Relaxed structures from a DFT study of interstitial Cu in BN (P63/mmc)

They can include metastable forms and reference structures, such as a clean host or a free molecule. Learned potentials proposed many of the starting structures, and made any amorphous part.

A periodic cell (B48CuN48, net moment 1 μB), relaxed in r2SCAN+rVV10 with forces of up to 0.22 eV/Å left:
97
Lattice="3.7508 -6.4965 6.5286 -7.5016 0 6.5286 -5.001 -8.662 0" pbc="T T T"
N -6.222 -7.917 1.547
B -4.972 -7.196 1.593
N -4.97 -5.752 1.554
N -3.728 -3.584 1.644
N -2.474 -1.415 1.637
B -1.221 -0.695 1.634
B -3.722 -9.359 1.683
N -3.723 -7.916 1.674
B -2.472 -7.195 1.702
N -2.476 -5.751 1.724
B -3.724 -5.027 1.651
B -1.226 -5.024 1.738
N -1.228 -3.58 1.734
B -2.478 -2.858 1.681
B 0.026 -2.862 1.72
N 0.027 -1.419 1.689
B -3.752 -12.252 4.811
N -5.003 -11.53 4.792
N -2.498 -11.531 4.819
B -5.003 -10.087 4.812
B -2.501 -10.088 4.821
N -6.256 -9.366 4.845
N -3.751 -9.364 4.802
N -2.504 -7.2 4.847
B -0.002 -5.756 4.836
N -1.253 -5.034 4.829
N 1.25 -5.035 4.826
B -1.253 -3.59 4.823
N -2.506 -2.868 4.848
B -7.506 -10.088 4.872
N -8.757 -9.367 4.936
N -1.25 -9.366 4.868
B -3.755 -7.922 4.851
B -1.252 -7.922 4.858
N -5.006 -7.199 4.926
N -0.002 -7.2 4.871
B -2.503 -5.756 4.861
N -3.755 -5.035 4.92
B -3.753 -3.591 4.922
B -8.757 -7.928 5.035
B -6.253 -7.928 4.951
B -5.001 -5.758 5
N -5.003 -2.87 5
B -5.006 -1.426 4.968
N -7.502 -7.214 5.097
B -6.246 -3.585 5.132
B -7.498 -5.779 5.226
N -6.249 -5.036 5.162
N -7.5 -2.862 5.165
N -8.765 -5.046 5.365
N -3.703 -12.261 7.792
N -4.977 -10.05 7.753
B -3.718 -13.695 7.949
N -6.242 -12.252 7.898
B -4.979 -11.516 7.922
B -2.46 -11.529 7.92
N -2.474 -10.079 7.944
B -3.724 -9.343 7.885
B -7.476 -11.523 8.026
B -6.22 -9.35 7.967
N -3.723 -7.907 8.017
N 0.028 -5.749 8.013
B -1.226 -5.025 7.992
N -7.47 -10.075 8.06
B -1.225 -9.358 8.08
N -6.225 -7.911 8.095
N -1.225 -7.915 8.091
B -4.974 -7.19 8.101
B -2.472 -7.189 8.067
B 0.026 -7.19 8.101
N -2.475 -5.747 8.078
B -3.724 -5.025 8.131
N -3.724 -3.581 8.132
N -9.973 -10.08 8.202
B -8.72 -9.359 8.169
N -8.722 -7.915 8.215
B -7.471 -7.191 8.202
N -4.974 -5.749 8.181
B -6.224 -5.028 8.236
N -6.224 -3.585 8.244
B -4.973 -2.862 8.197
N -7.476 -5.748 8.261
Cu -4.401 -11.245 9.878
N -8.754 -13.697 11.437
B -8.753 -12.253 11.431
B -5.004 -5.758 11.409
B -7.507 -14.42 11.499
N -7.502 -11.533 11.543
B -7.507 -10.087 11.507
B -6.257 -7.921 11.479
N -5.004 -7.202 11.47
N -2.505 -7.201 11.504
N -6.256 -13.7 11.589
N -6.262 -9.361 11.585
B -3.755 -7.92 11.551
B -6.267 -12.263 11.685
B -5.014 -10.078 11.69

A periodic cell (B48CuN48, charge -1), relaxed in r2SCAN+rVV10 with forces of up to 0.10 eV/Å left:
97
Lattice="3.7508 -6.4965 6.5286 -7.5016 0 6.5286 -5.001 -8.662 0" pbc="T T T"
N -6.213 -7.926 1.607
B -4.968 -7.2 1.641
N -4.963 -5.759 1.639
B -1.218 -0.701 1.647
B -3.714 -9.368 1.653
N -3.716 -7.926 1.669
N -3.718 -3.593 1.712
B -2.479 -2.864 1.75
N -2.468 -1.427 1.664
N 0.034 -1.429 1.677
B -2.47 -7.207 1.767
B -3.726 -5.039 1.753
B 0.04 -2.863 1.774
N -2.48 -5.767 1.909
N -1.219 -3.592 1.872
B -1.233 -5.049 1.965
N -6.255 -4.991 4.642
B -6.238 -3.556 4.646
B -8.753 -7.889 4.741
B -7.6 -5.66 4.693
N -8.755 -9.335 4.835
N -7.525 -7.157 4.759
B -5.028 -5.717 4.805
N -4.989 -2.834 4.773
B -5 -1.395 4.795
N -2.501 -11.509 4.912
B -7.508 -10.056 4.907
B -2.509 -10.063 4.912
N -6.263 -9.328 4.92
N -3.76 -9.338 4.938
N -1.258 -9.345 4.866
B -6.281 -7.873 4.857
B -3.769 -7.891 4.925
B -1.259 -7.904 4.917
N -5.016 -7.165 4.877
N -2.51 -7.175 4.94
N -0.002 -7.191 4.921
B -2.514 -5.73 4.944
N -3.761 -5.004 4.885
B -3.752 -3.56 4.871
N -2.499 -2.841 4.938
B -3.754 -12.231 4.964
N -5.004 -11.503 4.97
B -5.014 -10.055 4.959
B -0.004 -5.745 4.964
N -1.255 -5.014 4.975
N 1.245 -5.017 4.951
B -1.251 -3.566 4.981
Cu -8.343 -4.746 6.419
N -6.222 -7.914 8.144
N -3.72 -7.918 8.07
N -1.219 -7.923 8.111
B -4.968 -7.201 8.116
B -2.471 -7.198 8.072
B 0.029 -7.192 8.148
N -4.974 -5.753 8.143
N -2.474 -5.755 8.058
B -3.719 -5.032 8.091
B -1.221 -5.021 8.143
N -3.723 -3.589 8.094
B -3.715 -13.68 8.194
N -6.236 -12.262 8.233
B -7.457 -11.537 8.153
B -2.483 -11.541 8.2
N -9.968 -10.088 8.165
N -7.469 -10.084 8.176
N -4.97 -10.072 8.249
N -2.469 -10.088 8.166
B -8.711 -9.368 8.182
B -6.202 -9.369 8.182
B -3.735 -9.371 8.159
B -1.226 -9.369 8.162
N -8.719 -7.92 8.248
N 0.033 -5.755 8.164
B -4.962 -2.868 8.162
N -3.708 -12.26 8.277
B -7.465 -7.209 8.255
B -6.209 -5.033 8.274
N -6.217 -3.59 8.262
N -7.468 -5.757 8.388
B -4.978 -11.529 8.698
N -5.028 -11.525 10.372
B -6.245 -12.223 10.986
N -3.738 -9.346 11.134
N -6.254 -13.665 11.191
N -7.5 -11.511 11.201
B -4.992 -10.172 11.189
B -7.503 -14.39 11.298
B -8.748 -12.231 11.347
B -7.506 -10.066 11.271
N -6.257 -9.366 11.256
B -3.753 -7.918 11.271
N -2.502 -7.175 11.311
N -8.758 -13.676 11.355
B -6.25 -7.931 11.365
N -5.004 -7.189 11.366
B -5.006 -5.745 11.414

A periodic cell (B48CuN48, charge +1), relaxed in r2SCAN+rVV10 with forces of up to 0.17 eV/Å left:
97
Lattice="3.7508 -6.4965 6.5286 -7.5016 0 6.5286 -5.001 -8.662 0" pbc="T T T"
B -2.487 -7.204 1.701
N -4.994 -5.765 1.701
N -2.492 -5.764 1.683
B -3.742 -5.043 1.685
B -1.242 -5.047 1.683
N -3.744 -3.6 1.685
B -3.716 -9.361 1.788
N -3.742 -7.926 1.78
B -4.991 -7.197 1.803
N -1.245 -3.6 1.752
B -2.501 -2.884 1.782
B 0.009 -2.904 1.762
N 0.001 -1.428 1.814
N -6.251 -7.917 1.879
N -2.511 -1.436 1.875
B -1.28 -0.694 1.949
B -6.238 -3.609 4.744
N -6.246 -5.043 4.846
N 1.254 -5.038 4.849
N -4.996 -2.877 4.802
B -4.984 -1.437 4.769
B -3.748 -12.253 4.899
N -4.998 -11.536 4.938
N -2.496 -11.537 4.893
B -7.499 -10.095 4.931
B -2.498 -10.092 4.92
N -8.748 -9.372 4.878
N -6.249 -9.371 4.949
N -3.748 -9.372 4.947
N -1.245 -9.372 4.893
B -8.749 -7.928 4.872
B -6.25 -7.926 4.943
B -1.252 -7.93 4.9
N -7.501 -7.205 4.909
N -4.998 -7.206 4.949
N -2.496 -7.206 4.938
N 0.004 -7.207 4.856
B -7.497 -5.764 4.854
B -4.996 -5.764 4.912
B -2.498 -5.763 4.936
B 0 -5.761 4.879
N -3.747 -5.041 4.922
N -1.245 -5.042 4.928
B -3.746 -3.6 4.895
B -1.248 -3.597 4.941
N -2.498 -2.876 4.936
B -4.998 -10.092 4.957
B -3.748 -7.928 4.951
Cu -8.062 -0.989 6.527
N -6.244 -12.261 8.132
B -7.493 -11.538 8.13
B -4.995 -11.537 8.137
N -7.494 -10.095 8.135
N -4.994 -10.095 8.108
N -2.492 -10.098 8.133
B -6.244 -9.373 8.114
B -3.743 -9.376 8.109
N -6.245 -7.929 8.119
N -3.745 -7.931 8.108
B -7.494 -7.207 8.145
B -4.995 -7.208 8.102
B -2.494 -7.208 8.119
N -4.994 -5.764 8.123
N -2.493 -5.765 8.117
B -3.742 -5.042 8.118
N -3.745 -3.598 8.138
N -3.745 -12.259 8.191
B -2.494 -11.538 8.185
N -9.992 -10.094 8.232
B -8.737 -9.371 8.18
B -1.244 -9.375 8.17
N -8.745 -7.929 8.181
N -1.245 -7.931 8.167
N -7.495 -5.763 8.164
N 0.005 -5.764 8.235
B -6.243 -5.047 8.159
B -1.245 -5.041 8.152
N -6.244 -3.6 8.21
B -4.989 -2.878 8.194
B -3.755 -13.693 8.286
B -0.007 -7.205 8.274
N -3.741 -9.387 11.147
B -3.716 -7.951 11.09
B -4.999 -10.104 11.244
N -4.991 -7.208 11.244
N -2.483 -7.204 11.174
B -7.491 -14.416 11.256
N -8.745 -13.697 11.286
N -4.997 -11.538 11.338
N -6.247 -9.375 11.289
B -6.271 -7.941 11.293
B -4.999 -5.734 11.284
N -6.249 -13.702 11.353
B -8.748 -12.251 11.365
B -6.249 -12.258 11.357
N -7.497 -11.536 11.367
B -7.502 -10.096 11.365

A periodic cell (B48CuN48, net moment 1 μB), relaxed in r2SCAN+rVV10 with forces of up to 0.18 eV/Å left:
97
Lattice="3.7508 -6.4965 6.5286 -7.5016 0 6.5286 -5.001 -8.662 0" pbc="T T T"
B -2.498 -7.201 1.739
N -5 -5.761 1.686
N -2.5 -5.76 1.697
B -3.749 -5.037 1.681
B -1.25 -5.04 1.726
N -3.748 -3.594 1.666
N -6.255 -7.918 1.846
B -5.001 -7.197 1.81
N -1.253 -3.598 1.838
B -2.504 -2.874 1.788
N -2.507 -1.429 1.826
B -3.733 -9.359 1.945
N -3.749 -7.919 1.858
B 0.002 -2.89 1.92
B -1.267 -0.696 1.933
N 0.002 -1.429 2.125
B -6.253 -3.603 4.675
B -4.994 -1.422 4.697
N -8.75 -9.367 4.844
B -8.752 -7.923 4.849
N -0.007 -7.2 4.803
B -7.503 -5.76 4.829
N -6.25 -5.042 4.805
N 1.246 -5.033 4.828
N -5.004 -2.87 4.751
B -3.752 -12.256 4.927
N -2.499 -11.536 4.929
B -7.504 -10.089 4.938
N -1.248 -9.368 4.909
B -1.252 -7.924 4.893
N -7.503 -7.202 4.911
N -2.502 -7.202 4.944
B -5.003 -5.759 4.897
B -2.504 -5.758 4.933
B -0.004 -5.758 4.854
N -3.753 -5.035 4.908
N -1.253 -5.037 4.93
B -3.758 -3.59 4.873
N -2.505 -2.871 4.942
N -5.003 -11.535 4.991
B -5.001 -10.09 5.006
B -2.497 -10.092 4.959
N -6.253 -9.368 4.998
N -3.748 -9.369 4.998
B -6.254 -7.923 4.964
B -3.751 -7.924 4.978
N -5.002 -7.202 4.962
B -1.254 -3.594 4.963
Cu -7.512 -1.424 6.667
N -6.252 -12.256 8.111
B -7.501 -11.533 8.138
B -5.001 -11.533 8.106
B -2.499 -11.534 8.15
N -7.504 -10.09 8.141
N -5.002 -10.09 8.073
N -2.497 -10.092 8.09
B -6.252 -9.368 8.091
B -3.749 -9.369 8.075
B -1.248 -9.368 8.127
N -6.255 -7.924 8.086
N -3.751 -7.925 8.055
N -1.248 -7.926 8.113
B -7.502 -7.202 8.149
B -5.001 -7.202 8.081
B -2.5 -7.203 8.082
N -5.002 -5.757 8.107
N -2.5 -5.758 8.082
B -3.751 -5.036 8.114
B -1.25 -5.037 8.118
B -3.753 -13.696 8.234
N -3.751 -12.256 8.151
B -8.749 -9.368 8.233
N -8.753 -7.925 8.207
B -0.003 -7.203 8.213
N -7.502 -5.758 8.191
N 0.001 -5.76 8.181
B -6.249 -5.039 8.208
N -3.752 -3.592 8.173
N -6.247 -3.599 8.346
B -4.995 -2.875 8.307
N -9.996 -10.091 8.367
N -3.75 -9.397 11.056
N -5.028 -7.186 11.061
N -2.477 -7.189 11.079
B -7.495 -14.417 11.203
B -5.001 -10.098 11.183
N -6.251 -9.367 11.247
B -6.262 -7.919 11.195
B -3.754 -7.925 11.185
B -5.011 -5.754 11.211
N -8.753 -13.7 11.267
N -6.249 -13.697 11.319
B -6.251 -12.255 11.339
N -5.002 -11.536 11.304
B -8.751 -12.26 11.379
N -7.501 -11.533 11.374
B -7.498 -10.088 11.363

A periodic cell (B100CuN100, net moment 1 μB), relaxed in r2SCAN+rVV10:
201
Lattice="12.5026 0 0 6.2513 10.8276 0 0 0 13.0573" pbc="T T T"
N 6.253 0.721 1.642
B 5.003 1.442 1.645
N 5.002 2.886 1.631
B 3.752 3.608 1.646
B 6.253 3.608 1.633
N 3.752 5.052 1.638
N 6.253 5.053 1.637
N 8.753 5.053 1.639
N 13.754 5.051 1.646
B 10.004 5.773 1.644
B 12.504 5.773 1.643
B 15.004 5.773 1.647
N 10.004 7.218 1.644
N 12.504 7.217 1.631
B 11.255 7.939 1.638
N 11.254 9.383 1.642
N 3.751 0.721 1.684
B 7.505 1.442 1.678
N 2.502 2.886 1.691
N 7.503 2.886 1.654
B 8.752 3.609 1.674
B 11.252 3.61 1.736
B 13.754 3.608 1.705
N 11.254 5.052 1.657
B 5.002 5.774 1.658
B 7.503 5.773 1.653
N 5.002 7.219 1.725
N 7.505 7.217 1.704
N 15.004 7.217 1.673
B 8.755 7.938 1.701
B 13.754 7.939 1.661
N 13.753 9.383 1.68
B 10.006 10.105 1.692
B 12.504 10.105 1.651
N 8.753 0.722 1.772
B 2.504 1.445 1.751
N 10.001 2.891 1.761
N 12.504 2.889 1.788
B 6.255 7.931 1.789
B 16.251 7.94 1.756
N 8.757 9.382 1.758
B 15 10.104 1.775
N 1.254 0.725 1.887
B 9.996 1.453 1.883
B 12.5 1.455 1.929
N 6.262 9.376 1.921
N 16.242 9.378 1.862
B 7.518 10.104 1.882
B 17.489 10.116 1.89
N 11.241 0.747 2.073
B 3.75 0.723 4.929
B 6.25 0.723 4.918
N 2.5 1.445 4.946
N 5 1.445 4.914
N 7.5 1.446 4.93
B 2.5 2.889 4.932
B 5 2.889 4.913
B 7.5 2.889 4.923
N 3.75 3.61 4.915
N 6.25 3.61 4.91
N 8.75 3.611 4.93
N 11.251 3.611 4.943
N 13.752 3.611 4.935
B 3.75 5.054 4.914
B 6.25 5.054 4.915
B 8.751 5.054 4.919
B 11.251 5.054 4.921
B 13.752 5.054 4.918
N 5 5.775 4.918
N 7.5 5.776 4.916
N 10.001 5.776 4.913
N 12.502 5.776 4.911
N 15.002 5.776 4.912
B 5 7.219 4.936
B 7.501 7.219 4.931
B 10.001 7.219 4.914
B 12.502 7.22 4.907
B 15.002 7.22 4.919
N 6.25 7.941 4.948
N 8.751 7.941 4.926
N 11.251 7.941 4.907
N 13.752 7.941 4.911
N 16.252 7.941 4.938
B 8.751 9.385 4.94
B 11.252 9.385 4.913
B 13.752 9.386 4.922
N 10.001 10.107 4.926
N 12.501 10.107 4.913
N 15.001 10.107 4.946
B 1.25 0.724 4.969
B 8.75 0.724 4.95
B 11.251 0.724 4.976
N 9.999 1.446 4.978
N 12.502 1.446 4.98
B 10 2.889 4.951
B 12.502 2.889 4.956
B 6.249 9.385 4.966
B 16.252 9.385 4.955
N 7.501 10.107 4.964
N 17.502 10.106 4.977
N 1.252 0.721 8.091
N 3.752 0.721 8.132
N 6.253 0.721 8.148
N 8.753 0.721 8.117
N 11.253 0.722 8.078
B 2.502 1.443 8.116
B 5.003 1.443 8.146
B 7.503 1.443 8.14
B 10.004 1.443 8.109
B 12.503 1.444 8.092
N 2.502 2.887 8.13
N 10.003 2.887 8.128
N 12.504 2.888 8.109
B 3.752 3.608 8.142
B 8.753 3.608 8.145
B 11.253 3.609 8.127
B 13.754 3.609 8.126
N 3.752 5.052 8.139
N 6.253 5.052 8.145
N 11.253 5.053 8.145
N 13.754 5.053 8.139
B 5.002 5.774 8.131
B 7.503 5.774 8.139
B 10.003 5.774 8.148
B 12.503 5.774 8.143
B 15.004 5.774 8.133
N 5.002 7.218 8.107
N 7.503 7.217 8.118
N 10.004 7.218 8.146
N 12.503 7.218 8.145
N 15.004 7.217 8.121
B 6.253 7.939 8.095
B 8.754 7.939 8.123
B 11.253 7.94 8.145
B 13.753 7.939 8.13
B 16.254 7.939 8.097
N 6.254 9.383 8.073
N 8.754 9.383 8.11
N 11.254 9.383 8.144
N 13.753 9.383 8.126
N 16.253 9.382 8.076
B 7.503 10.105 8.085
B 10.004 10.105 8.129
B 12.504 10.105 8.14
B 15.004 10.105 8.104
B 17.504 10.106 8.079
N 5.002 2.887 8.151
N 7.503 2.887 8.152
B 6.253 3.608 8.152
N 8.753 5.052 8.151
N 17.489 10.085 10.96
N 12.514 1.459 11.127
B 6.249 9.367 11.094
B 1.259 0.736 11.163
B 11.252 0.719 11.228
N 6.251 7.931 11.217
B 16.241 9.374 11.153
N 7.503 10.109 11.158
B 8.752 0.724 11.317
N 2.504 1.448 11.294
N 9.996 1.447 11.276
B 12.505 2.894 11.275
N 13.754 3.614 11.35
B 4.997 7.214 11.284
B 7.501 7.216 11.33
N 16.25 7.936 11.265
B 8.753 9.385 11.299
N 15.002 10.105 11.287
B 3.751 0.725 11.363
B 6.251 0.724 11.414
N 5 1.445 11.418
N 7.501 1.444 11.398
B 2.501 2.892 11.351
B 5.001 2.889 11.421
B 7.502 2.888 11.417
B 10.001 2.885 11.353
N 3.75 3.611 11.409
N 6.25 3.611 11.434
N 8.751 3.61 11.414
N 11.252 3.61 11.36
B 3.749 5.054 11.402
B 6.25 5.054 11.408
B 8.751 5.053 11.422
B 11.251 5.053 11.411
B 13.752 5.056 11.398
N 5 5.775 11.382
N 7.5 5.776 11.406
N 10 5.776 11.432
N 12.501 5.777 11.418
N 15.002 5.776 11.404
B 10 7.22 11.415
B 12.501 7.22 11.42
B 15 7.218 11.361
N 8.748 7.943 11.36
N 11.249 7.942 11.428
N 13.751 7.941 11.391
B 11.251 9.386 11.414
B 13.753 9.386 11.374
N 9.999 10.108 11.373
N 12.501 10.107 11.418
Cu 18.259 10.521 13.018

A periodic cell (B100CuN100, net moment 1 μB), relaxed in r2SCAN+rVV10:
201
Lattice="12.5026 0 0 6.2513 10.8276 0 0 0 13.0573" pbc="T T T"
Cu 6.252 9.394 0.146
N 6.252 0.722 1.629
B 5.002 1.444 1.648
B 7.502 1.444 1.641
N 5.002 2.887 1.645
N 7.503 2.888 1.635
B 6.252 3.608 1.649
B 8.754 3.608 1.644
N 11.253 5.053 1.635
N 13.754 5.052 1.643
B 12.503 5.775 1.633
N 12.503 7.219 1.626
N 11.253 9.383 1.649
N 13.754 9.384 1.646
B 12.503 10.106 1.633
N 3.751 0.721 1.7
N 8.752 0.72 1.687
B 2.504 1.446 1.745
B 10 1.443 1.733
N 2.5 2.886 1.679
N 10.004 2.883 1.66
N 12.502 2.887 1.707
B 3.751 3.608 1.656
B 11.251 3.609 1.665
B 13.753 3.609 1.673
N 3.752 5.051 1.671
N 6.251 5.053 1.697
N 8.751 5.052 1.659
B 5 5.771 1.737
B 7.502 5.771 1.73
B 10.002 5.772 1.658
B 15.004 5.773 1.665
N 10.002 7.217 1.688
N 15.004 7.218 1.691
B 11.252 7.94 1.651
B 13.753 7.94 1.652
B 10.007 10.105 1.73
B 15.001 10.105 1.724
B 12.505 1.45 1.824
B 8.758 7.936 1.81
B 16.248 7.935 1.809
N 1.254 0.727 1.872
N 11.252 0.728 1.865
N 4.998 7.213 1.858
N 7.507 7.213 1.857
N 8.76 9.382 1.86
N 16.248 9.381 1.854
B 6.253 7.918 1.956
B 7.522 10.116 1.965
B 17.484 10.116 1.958
N 6.252 9.384 2.138
B 3.752 0.722 4.94
B 6.25 0.721 4.913
B 8.75 0.722 4.932
N 2.502 1.444 4.949
N 5.001 1.445 4.918
N 7.5 1.443 4.911
N 10 1.444 4.941
B 2.5 2.888 4.933
B 5.001 2.888 4.92
B 7.502 2.887 4.917
B 10.002 2.888 4.929
B 12.502 2.887 4.941
N 3.75 3.609 4.921
N 6.252 3.608 4.919
N 8.752 3.61 4.916
N 11.253 3.609 4.924
N 13.752 3.609 4.926
B 3.75 5.053 4.929
B 6.25 5.052 4.938
B 8.753 5.053 4.927
B 11.253 5.053 4.917
B 13.752 5.053 4.917
N 5 5.773 4.944
N 7.501 5.772 4.942
N 10.003 5.774 4.919
N 12.502 5.776 4.91
N 15.002 5.775 4.92
B 10 7.218 4.932
B 12.501 7.22 4.911
B 15.004 7.219 4.93
N 11.249 7.94 4.915
N 13.752 7.938 4.912
B 11.253 9.384 4.924
B 13.753 9.382 4.918
N 10.003 10.105 4.942
N 12.503 10.105 4.908
N 15.001 10.106 4.932
B 1.252 0.724 4.977
B 11.25 0.723 4.973
N 12.502 1.443 4.967
B 5.002 7.217 4.969
B 7.502 7.216 4.967
N 6.252 7.939 4.99
N 8.75 7.942 4.957
N 16.254 7.94 4.955
B 6.25 9.384 4.998
B 8.752 9.386 4.973
B 16.251 9.384 4.965
N 7.501 10.107 4.993
N 17.501 10.107 4.989
N 1.25 0.724 8.098
N 3.75 0.721 8.14
N 8.753 0.721 8.142
N 11.252 0.723 8.099
B 2.5 1.444 8.125
B 10.003 1.444 8.136
B 12.502 1.444 8.109
N 2.501 2.889 8.138
N 12.503 2.888 8.133
B 3.752 3.609 8.144
B 11.253 3.609 8.148
B 13.753 3.61 8.14
N 3.75 5.052 8.133
N 6.253 5.053 8.131
N 8.752 5.052 8.146
N 13.753 5.054 8.146
B 5.001 5.774 8.117
B 7.503 5.776 8.127
B 10.002 5.774 8.148
B 15.003 5.775 8.135
N 5 7.216 8.089
N 7.503 7.218 8.095
N 10.003 7.218 8.137
N 15.003 7.218 8.124
B 6.251 7.941 8.092
B 8.753 7.94 8.111
B 11.253 7.939 8.149
B 13.754 7.94 8.142
B 16.254 7.94 8.101
N 6.252 9.384 8.075
N 8.754 9.384 8.102
N 13.752 9.384 8.143
N 16.252 9.383 8.094
B 7.502 10.106 8.097
B 10.003 10.105 8.136
B 15.003 10.105 8.129
B 17.504 10.105 8.094
N 6.253 0.723 8.161
B 5.001 1.442 8.155
B 7.503 1.444 8.158
N 5.001 2.886 8.154
N 7.501 2.888 8.16
N 10.003 2.888 8.151
B 6.25 3.61 8.152
B 8.752 3.608 8.155
N 11.252 5.053 8.155
B 12.502 5.775 8.152
N 12.504 7.218 8.152
N 11.254 9.382 8.15
B 12.502 10.106 8.156
N 6.25 7.91 11.05
N 7.528 10.121 11.062
N 17.476 10.121 11.054
B 1.258 0.726 11.2
B 11.242 0.725 11.201
B 5.002 7.209 11.188
B 7.498 7.21 11.199
B 6.251 9.384 11.186
B 8.758 9.389 11.208
B 16.245 9.39 11.195
N 2.503 1.448 11.322
N 9.998 1.447 11.332
N 12.502 1.441 11.266
B 6.25 5.053 11.349
N 4.997 5.769 11.312
N 7.502 5.771 11.325
N 8.749 7.94 11.273
N 16.255 7.942 11.256
N 10.005 10.107 11.338
N 14.997 10.107 11.327
B 3.75 0.723 11.36
B 6.25 0.723 11.427
B 8.749 0.723 11.362
N 4.999 1.444 11.421
N 7.5 1.444 11.426
B 2.5 2.889 11.379
B 5.002 2.887 11.415
B 7.5 2.887 11.424
B 10 2.887 11.402
B 12.5 2.882 11.369
N 3.751 3.608 11.408
N 6.25 3.61 11.416
N 8.75 3.609 11.432
N 11.251 3.609 11.415
N 13.75 3.608 11.399
B 3.749 5.051 11.374
B 8.75 5.052 11.399
B 11.251 5.054 11.429
B 13.754 5.052 11.415
N 10 5.776 11.418
N 12.503 5.774 11.434
N 15.003 5.777 11.393
B 9.997 7.221 11.38
B 12.502 7.218 11.427
B 15.007 7.222 11.361
N 11.25 7.941 11.42
N 13.753 7.941 11.408
B 11.251 9.385 11.406
B 13.751 9.385 11.397
N 12.501 10.107 11.434

A periodic cell (B48CuN48, charge +2, net moment 1 μB), relaxed in r2SCAN+rVV10 with forces of up to 0.19 eV/Å left:
97
Lattice="3.7508 -6.4965 6.5286 -7.5016 0 6.5286 -5.001 -8.662 0" pbc="T T T"
B -1.245 -5.051 1.649
B -2.482 -7.208 1.711
N -4.996 -5.767 1.73
N -2.496 -5.77 1.684
B -3.741 -5.046 1.699
N -3.75 -3.607 1.684
N -1.248 -3.603 1.683
B -2.505 -2.894 1.736
B 0.004 -2.902 1.678
N 0.003 -1.431 1.748
B -3.712 -9.38 1.797
N -6.238 -7.943 1.774
N -3.739 -7.936 1.795
B -4.976 -7.189 1.82
N -2.512 -1.449 1.831
B -1.28 -0.74 1.901
B -3.755 -12.259 4.846
N 0.004 -7.213 4.838
B -0.008 -5.769 4.827
N 1.242 -5.042 4.758
B -6.245 -3.615 4.836
N -5 -11.544 4.906
N -2.498 -11.547 4.871
B -7.501 -10.103 4.934
B -4.996 -10.102 4.939
B -2.497 -10.1 4.909
N -8.752 -9.379 4.903
N -6.248 -9.383 4.935
N -3.746 -9.38 4.928
N -1.245 -9.382 4.897
B -8.743 -7.937 4.884
B -6.246 -7.939 4.941
B -3.746 -7.936 4.94
B -1.249 -7.938 4.894
N -7.495 -7.217 4.911
N -4.997 -7.215 4.936
N -2.495 -7.216 4.927
B -7.496 -5.774 4.887
B -4.994 -5.771 4.926
B -2.5 -5.773 4.925
N -6.246 -5.052 4.889
N -3.746 -5.048 4.932
N -1.25 -5.047 4.897
B -3.747 -3.607 4.92
B -1.25 -3.603 4.918
N -5 -2.883 4.873
N -2.499 -2.882 4.936
B -4.987 -1.447 4.85
Cu 3.37 -6.67 6.541
N -6.246 -12.271 8.133
B -7.495 -11.547 8.13
B -4.998 -11.548 8.141
N -7.494 -10.104 8.138
N -4.998 -10.107 8.119
B -6.245 -9.381 8.118
B -3.751 -9.381 8.124
N -6.249 -7.936 8.111
N -3.75 -7.937 8.116
B -7.496 -7.214 8.136
B -5 -7.214 8.102
B -2.5 -7.215 8.129
N -7.499 -5.769 8.134
N -5 -5.769 8.115
N -2.495 -5.771 8.129
B -3.746 -5.051 8.113
B -6.249 -5.049 8.125
B -1.246 -5.049 8.149
N -3.745 -3.608 8.131
B -3.763 -13.704 8.23
N -3.744 -12.273 8.18
B -2.498 -11.54 8.198
N -9.99 -10.106 8.229
N -2.5 -10.103 8.156
B -8.737 -9.38 8.184
B -1.25 -9.382 8.184
N -8.746 -7.938 8.184
N -1.251 -7.938 8.179
N 0.007 -5.776 8.208
N -6.249 -3.601 8.15
B -4.99 -2.89 8.166
B -0.01 -7.219 8.252
B -3.737 -7.969 11.196
N -4.997 -7.215 11.24
B -5.025 -5.748 11.193
B -7.477 -14.423 11.274
N -8.751 -13.716 11.299
B -5.001 -10.111 11.334
N -6.247 -9.381 11.349
N -3.747 -9.392 11.279
B -6.271 -7.95 11.311
N -2.499 -7.214 11.289
N -6.244 -13.709 11.357
B -8.749 -12.253 11.367
B -6.245 -12.264 11.379
N -7.499 -11.548 11.388
N -4.995 -11.549 11.386
B -7.5 -10.103 11.392
